Computed values

Hf2O8SiZr (P2, No. 3), at the lattice parameters of Hf2ZrTiO8 | DFT-PBE | mean distance to the closest neighbouring atom: 1.969 angstrom | average of the 6 shortest interatomic distances from the Si site: 1.893 angstrom
rutile (titanium dioxide), +0.5% (001) biaxial strain | DFT-HSE06 | calculated Eg: 3.31 eV [experiment: unstrained TiO2 (rutile, P42/mnm): band gap = 3.01 eV]
InN4Ti3 (Pm-3m, No. 221) | DFT-PBE | DOS within ~0.2 eV of EF: 0.481 states/eV per atom | Voigt–Reuss–Hill shear modulus: 139.1 GPa | E_Hill: 349.0 GPa | elastic stiffness constant C12: 143.4 GPa | elastic stiffness constant C44: 137.7 GPa | Voigt-Reuss-Hill Poisson ratio ν_VRH: 0.255
NbSSe, free-standing 2D crystal, in-plane strain: +0.5%, biaxial | DFT-PBE | mean distance to the closest neighbouring atom: 2.529 angstrom | thickness d from the bottommost to the topmost atom: 3.222 angstrom | shortest Nb nearest-neighbour distance: 2.480 angstrom | maximum distance from Nb to its first-shell neighbors: 2.627 angstrom
zirconium trichloride (P63/mcm, No. 193), uniaxial [1-100] strain of +1.5% | PBE+D3(BJ) | strain energy: 0.188 meV atom⁻¹ | applied uniaxial stress (σ > 0 for tension): 0.278 GPa
GaO3Sc (P3m1, No. 156) | DFT-PBEsol (remark: doubtful: the cell is unstable against strain in DFT) | elastic stiffness constant C11: 175.3 GPa | elastic stiffness constant C12: 283.3 GPa | elastic stiffness constant C13: 61.33 GPa | elastic stiffness constant C33: 41.47 GPa | elastic stiffness constant C44: 34.33 GPa
AuCsTe (Pmma, No. 51), -2.4% (001) biaxial strain | PET-OMat-S+D3(BJ) (machine-learned potential) | mean atomic volume: 38.5 Å3/atom [experiment: unstrained AuCsTe (Pmma): volume = 39.55 Å³/atom (diffraction)]
AsIn6Sb5 (Cm, No. 8) | MACE-MPA-0 (machine-learned potential) | Debye temperature (elastic): 182.2 K
CuZr (Cm), +0.8% uniaxial strain along [100] | DFT-r2SCAN | DOS within ~0.2 eV of EF: 0.897 states/eV per atom
Ag5CuSn2 (Pm, No. 6), uniaxial [001] strain of +0.5% | DFT-PBEsol | lattice parameter along the a axis: 5.036 angstrom | b-axis lattice constant: 4.697 angstrom | c: 5.919 angstrom | density: 9.964 g/cm3 | mean distance to the closest neighbouring atom: 2.849 angstrom | shortest Ag nearest-neighbour distance: 2.811 angstrom
Y2PdO4 (I4/mmm) | PBE+U | DOS within ~0.2 eV of EF: 0.254 states/eV per atom
cubic Li3Bi (Fm-3m), +1.2% biaxial strain in the (001) plane | DFT-PBE | conduction-band effective mass: 0.36 m_0
CdPbSeTe (P3m1) | DFT-PBE | harmonic mean of the directional hole effective masses: 0.428 m_0
TiVZrS6, sheet | DFT-PBEsol | net magnetization: 0.07 μB/atom
CrNbS4 (Cmmm, No. 65) | DFT-PBEsol | lattice parameter along the a axis: 8.028 angstrom | b-axis lattice constant: 8.151 angstrom | c: 3.357 angstrom | density: 4.129 g/cm3 | mean distance to the closest neighbouring atom: 2.327 angstrom
sodium bismuth sulfide (I41/amd, No. 141), uniaxial [100] strain of -1.2% | MACE-MPA-0 (machine-learned potential) | mean atomic volume: 23.8 Å3/atom
InLiH2F2 (R3m), at 8 GPa | PBE0@PBE | calculated Eg: 3.98 eV
Ga2O6SrTi (R32, No. 155), at the lattice parameters of SrAl2TiO6 | DFT-r2SCAN (remark: doubtful) | harmonic mean of the directional hole effective masses: 1.738 m_0
Nb2S3Se, free-standing 2D crystal | GFN1-xTB (tight binding) | DOS within ~0.2 eV of EF: 1.470 states/eV per atom | average two-dimensional elastic modulus E2D: 43.99 N/m
AlGa3O6 (Cm, No. 8), -0.5% (010) biaxial strain | GFN1-xTB (tight binding) | strain energy: 0.430 meV atom⁻¹ | average in-plane stress (tensile positive): -1.251 GPa
rutile tungsten dioxide (P42/mnm, No. 136) | DFT-PBE | mean atomic volume: 11.2 Å3/atom [experiment: WO2 (P21/c): volume = 11.09 Å³/atom (diffraction)]
CGe4HfSi4 (R3m, No. 160), at 7.5 GPa | rev-vdW-DF2 | calculated Eg: 0.00 eV
O5SnW (Pm, No. 6), +5.4% shear deformation between [100] and [010] | DFT (LDA) (remark: doubtful: the cells may differ in a second way, such as a distortion that only some of them made, so their differences needn't come from the stated change) | harmonic mean of the directional hole effective masses: 2.215 m_0
AlB2-type tantalum diboride | DFT-r2SCAN | mean atomic volume: 9.1 Å3/atom [experiment: volume = 8.81 Å³/atom (diffraction)]
scandium tantalate (Cmmm, No. 65) | DFT-r2SCAN | harmonic mean of the directional hole effective masses: 2.077 m_0
Ge3O8Si (R-3, No. 148), +2.4% biaxial (0001) strain at constant perpendicular cell length | DFT-PBEsol (remark: without LO-TO splitting) | top zone-centre optical mode: 694 1/cm
C4Hf5Mo (P-3m1, No. 164), at 8 GPa | LAK | calculated Eg: 0.00 eV
OTe2Y2 (P-6m2, No. 187), uniaxial [0001] strain of +2% | DFT-r2SCAN | strain energy: 5.515 meV atom⁻¹ | applied uniaxial stress (σ > 0 for tension): 3.187 GPa
vacancy-ordered double perovskite cesium hexachlorostannate (Fm-3m, No. 225), uniaxial [001] strain of +1.6% | DFT (LDA) | strain energy: 0.419 meV atom⁻¹ | applied uniaxial stress (σ > 0 for tension): 0.303 GPa
PbSe3SnZn (P3m1, No. 156) | DFT-PBEsol (remark: doubtful) | DOS within ~0.2 eV of EF: 0.047 states/eV per atom
PdZr3Ni2Si3 (P3m1) | DFT-PBEsol | DOS within ~0.2 eV of EF: 0.566 states/eV per atom
Ge3N8Si3 (Cc, No. 9), +2% biaxial (100) strain at constant perpendicular cell length | r²SCAN+D3(BJ)-ATM | conduction-band effective mass: 0.34 m_0